LiIr2CuO6 (#146); DFT-PBEsol; mean atomic volume: 10.0 A^3/atom
RhAuCu4 (#47), -1.5% isotropic strain within the (001) plane; DFT-r2SCAN; maximum first-shell Au–neighbour separation r_max: 2.850 angstrom; ε_⊥ (normal to the (001) plane): 2.226 %
Be2Si2P3As (Pm), P1 order with 50% unlike pairs; DFT-PBEsol; mean atomic volume: 17.1 A^3/atom
YAB (YAl3B4O12), under 12 GPa pressure; DFT-HSE06; computed smallest direct gap: 7.597 eV; vs experimental value: YAl3B4O12 (R32) at ambient pressure: optical gap = 7.5 eV (ultraviolet transmission cutoff)
BaPt3Cu2 (P6/mmm), -1.2% uniaxial strain along [0001]; DFT (LDA); N(E) within ~0.2 eV of E_F: 0.541 states/eV per atom; E_strained − E_unstrained: 1.741 meV per atom; uniaxial stress (tension positive): -2.293 GPa
CsBe4As3 (P4/mmm); MACE-MPA-0 (machine-learned potential); single-crystal elastic constant C44: 25.20 GPa; Poisson's ratio (Hill): 0.250; aggregate compressional wave velocity V_P: 4.159 km/s; transverse sound velocity v_t of the polycrystalline aggregate: 2.402 km/s; Debye temperature derived from elastic moduli: 297.7 K
Fr2KI3 (#164), ordered P3m1 structure with 17% unlike-atom pairs; DFT-HSE06; ΔH_f: -1.67 eV per atom
Pt6PbAl (#123); DFT-PBEsol; N(E) within ~0.2 eV of E_F: 0.518 states/eV per atom; G_H: 70.33 GPa; Hill Young's modulus E_H: 190.9 GPa; single-crystal elastic constant C11: 297.9 GPa; single-crystal elastic constant C12: 197.1 GPa; single-crystal elastic constant C13: 177.7 GPa
In3AlNP3 (#156); DFT-r2SCAN; mass density: 4.571 g cm⁻³; mean nearest-neighbour distance: 2.347 angstrom; cell length a: 3.936 angstrom; c lattice constant: 12.95 angstrom; P-site bond length averaged over the 4 nearest neighbours: 2.463 angstrom
GdPdGa (P-62m); DFT-PBEsol; ΔH_f: -0.89 eV per atom
BaTa4O6 (#123); SevenNet-0 (machine-learned potential); lowest zone-centre optic mode frequency (negative when imaginary): 66.64 cm⁻¹
Hf2ReS3Se3 (#8), +1% isotropic strain within the (001) plane; vdW-DF-C09; computed bandgap: 0.00 eV
Mg4Pd2GaAl (P-6); DFT-r2SCAN (remark: doubtful: the k-mesh, or the interpolation on it, may be too coarse); N(E) within ~0.4 eV of E_F: 0.270 states/eV per atom
Ti4CrMoFe2 (#123); PET-OMat-S (machine-learned potential); bulk modulus B_0: 153 GPa
C10H24Cu2N4O8 (#2), under 1 GPa pressure; r²SCAN+D3(BJ) (remark: not the ground state; doubtful: two programs disagree under rVV10); m_e*: 4.94 m₀
Sn5GePb4 (#8); DFT-r2SCAN; mean atomic volume: 36.6 A^3/atom